formula, space group, case, method, volume [Å³/atom], expt.
LaRuNi, "Imma, orthorhombic", -, PBEsol, 17.0, -
ZrTe, "P4/nmm, tetragonal", (001)-plane biaxial strain: +2.4%, rVV10, 27.2, unstrained ZrTe (P-6m2): volume 23.63 Å³/atom (diffraction)
Ta3HfW2, "P4/mmm, tetragonal", -, HSE06, 17.9, -
AgAuAl2Se4, "I-4, tetragonal", -, PBEsol, 23.9, -